DFT results

PBE0@PBE gives an ultrathin sheet of MoO3 an ionization potential of 10.0 eV.
PET-OMat-S+D3(BJ) (machine-learned potential) predicts that Rb2AgInCl6 double perovskite (Fm-3m) (-0.5% biaxial strain in the (001) plane) has an energy relative to the unstrained cell of 0.237 meV/atom and a mean in-plane stress, positive in tension of -0.281 GPa.
GGA-PBEsol predicts that Ta2O5 (I4/mmm) (at 10 GPa) has a calculated smallest direct gap of 1.792 eV. In the lab, Ta2O5 (Amm2) at ambient pressure shows a band gap of 4.0 eV (powder, diffuse reflectance).
PET-OMat-S (machine-learned potential) predicts that ZrHf7Si8 (Cmmm) has a lowest optical phonon at the zone centre (negative if imaginary) of -45.93 cm⁻¹.